DFT results

Compound; Symmetry; Theory; Bulk modulus K [GPa]; measured
Sr2BN2Br; R-3m, no. 166; r2SCAN; 49; -
Tutton salt Tl2Cu(SO4)2·6H2O; -; r2SCAN; 28; -
Zr3NiPdAuZn3; P-6, no. 174; r2SCAN; 140; -
CdAlCl4; P-1, no. 2; r²SCAN+rVV10; 11; -
orthorhombic-I HfO2; Pbca; r2SCAN; 240; bulk modulus 220 GPa (at room temperature, by x-ray diffraction under pressure)
Ti8C4O3N; R-3m, no. 166; r2SCAN; 251; -
La6GeP2Se3; C2/m, no. 12; r²SCAN+rVV10; 73; -
TiV5C6; C2/m, no. 12; r2SCAN; 311; -
chalcophanite (ZnMn3O7·3H2O); -; r²SCAN+U+rVV10; 93; -
NbRh2Zn; I4/mmm, no. 139; r2SCAN; 226; -
Pd6AlSe2; I4mm; r2SCAN; 119; -
S; C2221, no. 20; r²SCAN+rVV10; 12; S (orthorhombic, Fddd): bulk modulus 7.7 GPa
CuCdCl4·4H2O; P-1, no. 2; r²SCAN+rVV10; 28; -
C8H7N5O2; P-1, no. 2; r²SCAN+rVV10; 12; -
Dy3CuSnSe7; P63, no. 173; r2SCAN; 56; -
ordered Mg0.5Zn0.5F2; Pnc2, no. 30; r2SCAN; 106; -
SrPtP; P213; r2SCAN; 95; -
Ca6Zn5Si; Cmmm, no. 65; r2SCAN; 39; -
W2RuIr9; P4/mmm, no. 123; r2SCAN; 353; -
MnTeO3; Pnma, no. 62; r²SCAN+U; 86; -
Fe4NiPt3; C2/m; r2SCAN; 210; -
Ba3ZnGa2; Cmmm, no. 65; r2SCAN; 25; -
PtSO4; Ibam, no. 72; r²SCAN+rVV10; 65; -
CaIrO3-type NaNiF3; -; r²SCAN+U; 77; -
VO2; C2/c, no. 15; r²SCAN+U; 124; VO2 (monoclinic M1, P21/c): bulk modulus 194 GPa (single crystal, 300 K, single-crystal XRD equation of state)
CaRhPdAl5; Imm2, no. 44; r2SCAN; 88; -
In4GeSb2Te; I-42m, no. 121; r²SCAN+rVV10; 46; -
Ba5In5O12; P-1, no. 2; r2SCAN; 100; -
Pd6InAs; P4/mmm; r2SCAN; 167; -
CsV3O8; P21/m, no. 11; r2SCAN; 32; -
Tl3V5O14; P31m; r2SCAN; 44; -
TaTe3; Cmcm, no. 63; r²SCAN+rVV10; 42; -